{"formula": "FePdNi4", "sg": "C2/m", "xc": "PBEsol", "magnetic moment [μB/atom]": 0.93}
{"formula": "Mg2Ga", "sg": "P63/mmc", "case": "In substituting for Mg, 1 in 36", "xc": "MS0", "average DOS within approximately ±0.4 eV of the Fermi level [states/eV per atom]": 0.367}
{"formula": "Al₂NiRu₂Nb (010)", "sg": "No. 38", "case": "film 8.4 angstroms in thickness", "xc": "r2SCAN", "E_surf [J/m²]": 2.15}
{"formula": "CsYZnTe3", "sg": "Cmcm", "case": "Ga substituting for Zn, 1 in 6", "xc": "HSE06", "remark": "doubtful: a missing or small moment may come from starting with too little spin, or none", "theoretical largest E_g near the Fermi energy [eV]": 1.606, "theoretical HOMO-LUMO energy gap ΔE_HL [eV]": 0.000}
{"formula": "CuYbSb₂", "sg": "No. 129", "xc": "r2SCAN", "unit cell dimension a [Å]": 4.326, "cell parameter along the c axis [Å]": 9.724, "mass per unit volume [g/cc]": 8.762, "⟨d_NN⟩ [Å]": 2.873, "minimum interatomic distance [Å]": 2.624}
{"formula": "Ir₃Fe", "sg": "No. 221", "case": "Ge_Fe center, 1 out of 8", "xc": "r2SCAN", "average DOS within approximately ±0.4 eV of the Fermi level [states/eV per atom]": 0.871, "degree of spin polarisation around E_F [%]": 21.26, "total spin magnetic moment of the cell [Bohr magnetons]": 25.81, "maximum site-projected spin moment [Bohr magnetons]": 3.260}
{"formula": "MoSSe", "sg": "No. 58", "case": "Cl_Se center, 1 out of 8", "xc": "r2SCAN+D3(BJ)-ATM", "remark": "doubtful: a missing or small moment may come from starting with too little spin, or none", "theoretical largest E_g near the Fermi energy [eV]": 0.699, "experimental value": "MoSSe (P3m1): optical gap = 1.78 eV (film, 1 layer, 0 K, photoluminescence of the neutral exciton)"}
{"formula": "V3W3N4", "sg": "P4mm", "case": "(110) surface, 8.2 Å film", "xc": "r2SCAN", "⟨d_NN⟩ [Å]": 1.997, "film thickness t from the outermost nuclear positions [Å]": 6.801, "minimum interatomic distance [Å]": 1.883}
{"formula": "Ti₂MgC", "sg": "No. 166", "xc": "BLYP", "average DOS within approximately ±0.4 eV of the Fermi level [states/eV per atom]": 0.634}
{"formula": "NiMo₇", "sg": "No. 229", "case": "V_Mo[0] center (next to 8 Mo), 32-atom simulation cell, Mo-rich chemical potentials", "xc": "HSE06", "remark": "doubtful: it includes the strain energy of another functional's geometry", "formation energy E_f [eV]": 3.61}
{"formula": "GaAl₅Hf₂", "sg": "No. 21", "xc": "LDA", "remark": "doubtful: it includes the strain energy of another functional's geometry", "mixing enthalpy with respect to I4/mmm HfGa₃ and I4/mmm HfAl₃ [meV/atom]": 1.268}
{"formula": "Al₃MnSc₃Si₂ (101̄0)", "sg": "No. 189", "case": "film 11.4 angstroms in thickness", "xc": "PBEsol", "remark": "not the ground state", "work function [eV]": 3.40}
{"formula": "MoOCl₃", "sg": "No. 14", "xc": "rVV10", "maximum site-projected spin moment [Bohr magnetons]": 0.442}
{"formula": "Ir₃MoZr₄", "sg": "No. 139", "case": "Ru_Ir center (site 2 of 2), 1 out of 12", "xc": "r2SCAN", "substitutional energy [eV]": 0.44}
{"formula": "CaBi2O4", "sg": "Fdd2", "case": "(010) surface, 11.9 Å film", "xc": "HISS+SOC", "theoretical band-gap energy [eV]": 3.19}
{"formula": "GaZnFe₄ (100)", "sg": "No. 12", "case": "film 10.5 angstroms in thickness", "xc": "HISS", "magnetic moment [μB/atom]": 1.88}
{"formula": "In₂Ca₅", "sg": "No. 15", "case": "V_Ca[0] center (13-fold site), 28-atom simulation cell, In-rich chemical potentials", "xc": "HSE06", "remark": "doubtful: it includes the strain energy of another functional's geometry", "formation energy E_f [eV]": 1.34}
{"formula": "CdPbSe₂", "sg": "No. 160", "case": "Sb_Se center (3-fold site), 1 out of 14", "xc": "DD-RSH-CAM", "total spin magnetic moment of the cell [Bohr magnetons]": 1, "maximum site-projected spin moment [Bohr magnetons]": 0.355}
{"formula": "Cd₂Mg₂S₃Se", "sg": "No. 156", "case": "In_Cd center (next to 1 S and 3 Se), 1 out of 8", "xc": "r2SCAN+D3(BJ)", "substitutional energy [eV]": 1.23}
{"formula": "delta′-NbN", "sg": "P63/mmc", "xc": "LDA (VWN)", "average DOS within approximately ±0.4 eV of the Fermi level [states/eV per atom]": 0.222}
{"formula": "SbSeCl", "sg": "No. 12", "case": "nanosheet, layer number N = 1", "xc": "rVV10", "IP [eV]": 6.29}
{"formula": "SnAg₂PdMg₄", "sg": "No. 166", "case": "V_Mg[0] center (14-fold site), pure-element reservoirs, 32-atom supercell", "xc": "r2SCAN+rVV10", "remark": "doubtful", "formation energy E_f [eV]": 1.06}
{"formula": "Zn₂IrTi (110)", "sg": "No. 216", "case": "film 6.5 angstroms in thickness", "xc": "optB88-vdW", "remark": "doubtful: the cell's symmetry or starting geometry may have kept it from a lower structure", "work function [eV]": 4.66}
{"formula": "Ni₂YCaAs₂", "sg": "No. 194", "case": "Y_Ca[0] center, pure-element reservoirs, 36-atom supercell", "xc": "r2SCAN", "formation energy E_f [eV]": -0.68}